{"compound": "AlGaP2", "space_group": "P-4m2, no. 115", "system": "at 3 GPa", "method": "r2SCAN", "volume [Å³ per atom]": 19.8}
{"compound": "CdSb", "space_group": "Pbca", "system": "-2% biaxial strain in the (010) plane", "method": "PBE", "volume [Å³ per atom]": 29.6, "experimental value": "unstrained CdSb (Pbca): volume 28.46 Å³/atom (diffraction)"}
{"compound": "simple cubic silicon", "system": "-2% biaxial strain in the (111) plane", "method": "r²SCAN+D3(BJ)", "volume [Å³ per atom]": 15.6, "experimental value": "unstrained Si (Fd-3m): volume 20.02 Å³/atom (300 K, diffraction)"}
{"compound": "trirutile lithium hexafluorotitanate", "method": "LDA", "volume [Å³ per atom]": 9.9, "experimental value": "volume 10.64 Å³/atom (diffraction)"}